{"formula": "WC-type NbN", "case": "(0001) biaxial strain, ε∥ = -0.8%", "xc": "DFT (PBE)", "cell parameter a [Å]": 2.936, "c lattice constant [Å]": 2.891, "lab value": "unstrained NbN (P-6m2): a = 2.94, c = 2.79 Å (diffraction)"}
{"formula": "TaW", "case": "(100) film, ~10 Å thick", "xc": "DFT (PBEsol)", "cell parameter a [Å]": 4.508, "lattice parameter b [Å]": 4.573, "average nearest-neighbor distance [Å]": 2.693, "height difference Δz between the highest and lowest atoms [Å]": 7.903}
{"formula": "TiSnSe4", "sg": "P2/m", "xc": "PBE+D3(BJ)", "cell parameter a [Å]": 5.796, "lattice parameter b [Å]": 3.655, "c lattice constant [Å]": 6.581}
{"formula": "Ga3BP3Sb", "sg": "#25", "xc": "DFT-LDA", "cell parameter a [Å]": 3.722, "lattice parameter b [Å]": 3.771, "c lattice constant [Å]": 10.84}
{"formula": "TlYS2", "sg": "#166", "case": "Sn dopant on an Y site (SnY), 14.3% Sn substitution", "xc": "r2SCAN meta-GGA", "cell parameter a [Å]": 4.015, "c lattice constant [Å]": 22.43, "⟨dNN⟩ (dopant site, 6-fold coordination) [Å]": 2.725, "volumetric strain based on volume per atom [%]": -0.452}
{"formula": "half-Heusler TiPtSn", "case": "vanadium dopant on a Ti site, substitution level 1/8", "xc": "DFT (PBEsol)", "cell parameter a [Å]": 6.149, "⟨dNN⟩ (dopant site, 4-fold coordination) [Å]": 2.656, "volumetric strain based on volume per atom [%]": -0.270}
{"formula": "ordered Al0.75Ga0.25P", "sg": "#8", "xc": "DFT (PBEsol)", "cell parameter a [Å]": 14.32, "lattice parameter b [Å]": 3.857, "c lattice constant [Å]": 6.673}
{"formula": "zincblende BeSe", "case": "Cl dopant on a Se site (ClSe), substitution level 1/27", "xc": "DFT (PBEsol)", "cell parameter a [Å]": 5.137, "⟨dNN⟩ (dopant site, 4-fold coordination) [Å]": 2.338, "volumetric strain based on volume per atom [%]": -0.285}
{"formula": "Hf4CN3", "sg": "#221", "xc": "DFT (PBE)", "cell parameter a [Å]": 4.563}
{"formula": "2H-MoTe2", "sg": "P63/mmc", "case": "As substituting for Te, 1 in 16", "xc": "rev-vdW-DF2", "cell parameter a [Å]": 3.532, "c lattice constant [Å]": 13.75, "⟨dNN⟩ (dopant site, 3-fold coordination) [Å]": 2.546, "volumetric strain based on volume per atom [%]": -2.348}
{"formula": "Zr2N", "sg": "P42/mnm", "xc": "DFT (PBEsol)", "cell parameter a [Å]": 5.371, "c lattice constant [Å]": 3.276, "theoretical density [g/cm^3]": 6.905, "average nearest-neighbor distance [Å]": 2.250, "min. internuclear distance [Å]": 2.250}
{"formula": "SiGe3C4", "sg": "P-43m", "case": "Sb substituting for Si, 1 in 4", "xc": "r2SCAN meta-GGA", "cell parameter a [Å]": 4.559, "⟨dNN⟩ (dopant site, 4-fold coordination) [Å]": 2.108, "volumetric strain based on volume per atom [%]": 2.902}
{"formula": "CoFe", "sg": "R-3m", "case": "Ni substituting for Fe, 1 in 16", "xc": "DFT (PBEsol)", "cell parameter a [Å]": 2.491, "c lattice constant [Å]": 12.07, "⟨dNN⟩ (dopant site, 12-fold coordination) [Å]": 2.460, "volumetric strain based on volume per atom [%]": -0.314}
{"formula": "Zr4TiCN4", "sg": "Immm", "case": "O substituting for N (next to 2 Ti and 4 Zr), 12.5% O", "xc": "r2SCAN meta-GGA", "cell parameter a [Å]": 3.237, "lattice parameter b [Å]": 4.535, "c lattice constant [Å]": 16.14, "⟨dNN⟩ (dopant site, 6-fold coordination) [Å]": 2.366, "volumetric strain based on volume per atom [%]": 0.404}
{"formula": "ordered Sc0.8In0.2N", "sg": "#166", "case": "Si dopant on a N site (SiN) (site 1 of 3), 6.67% Si substitution", "xc": "DFT (PBEsol)", "cell parameter a [Å]": 3.245, "c lattice constant [Å]": 39.37, "⟨dNN⟩ (dopant site, 6-fold coordination) [Å]": 2.481, "volumetric strain based on volume per atom [%]": 4.377}
{"formula": "In3Ga2AlN6", "sg": "#8", "case": "Cd dopant on an In site (CdIn) (site 1 of 3), substitution level 1/9", "xc": "r2SCAN meta-GGA", "cell parameter a [Å]": 12.29, "lattice parameter b [Å]": 3.327, "c lattice constant [Å]": 8.052, "⟨dNN⟩ (dopant site, 4-fold coordination) [Å]": 2.185, "volumetric strain based on volume per atom [%]": 0.181}
{"formula": "Fe3Sn", "sg": "P63/mmc", "xc": "DFT (PBEsol)", "cell parameter a [Å]": 5.352, "c lattice constant [Å]": 4.253, "lab value": "a = 5.464, c = 4.353 Å (powder, X-ray diffraction)"}
{"formula": "BAlAsSb", "sg": "#160", "xc": "DFT (PBEsol)", "cell parameter a [Å]": 3.837, "c lattice constant [Å]": 19.29, "theoretical density [g/cm^3]": 4.748, "average nearest-neighbor distance [Å]": 2.228, "min. internuclear distance [Å]": 2.087}
{"formula": "Be2Cd2HgTe5", "sg": "#8", "case": "As dopant on a Te site (AsTe) (next to 1 Cd and 3 Hg), substitution level 1/15", "xc": "DFT-LDA", "cell parameter a [Å]": 7.347, "lattice parameter b [Å]": 4.248, "c lattice constant [Å]": 17.95, "⟨dNN⟩ (dopant site, 4-fold coordination) [Å]": 2.517, "volumetric strain based on volume per atom [%]": -2.018}
{"formula": "Hf4N3", "sg": "R3m", "case": "B substituting for N (site 1 of 3), 16.7% B", "xc": "DFT (PBEsol)", "cell parameter a [Å]": 3.204, "c lattice constant [Å]": 31.54, "⟨dNN⟩ (dopant site, 6-fold coordination) [Å]": 2.299, "volumetric strain based on volume per atom [%]": 2.880}
{"formula": "GaInPSb", "sg": "#160", "xc": "DFT (PBEsol)", "cell parameter a [Å]": 4.239, "c lattice constant [Å]": 20.74, "theoretical density [g/cm^3]": 5.206, "average nearest-neighbor distance [Å]": 2.476, "min. internuclear distance [Å]": 2.354}
{"formula": "defect chalcopyrite CdAl2Te4", "xc": "DFT (PBE)", "cell parameter a [Å]": 6.288, "c lattice constant [Å]": 11.95, "lab value": "a = 6.011, c = 12.21 Å (powder)"}
{"formula": "CdSnO3", "sg": "#12", "case": "N dopant on an O site (NO) (next to 3 Cd and 1 Sn), 8.33% N substitution", "xc": "DFT (PBEsol)", "cell parameter a [Å]": 12.12, "lattice parameter b [Å]": 3.271, "c lattice constant [Å]": 7.378, "⟨dNN⟩ (dopant site, 4-fold coordination) [Å]": 2.202, "volumetric strain based on volume per atom [%]": 0.930}
{"formula": "Ga5Al2PAs6", "sg": "#8", "xc": "DFT (PBEsol)", "cell parameter a [Å]": 6.902, "lattice parameter b [Å]": 3.984, "c lattice constant [Å]": 22.89}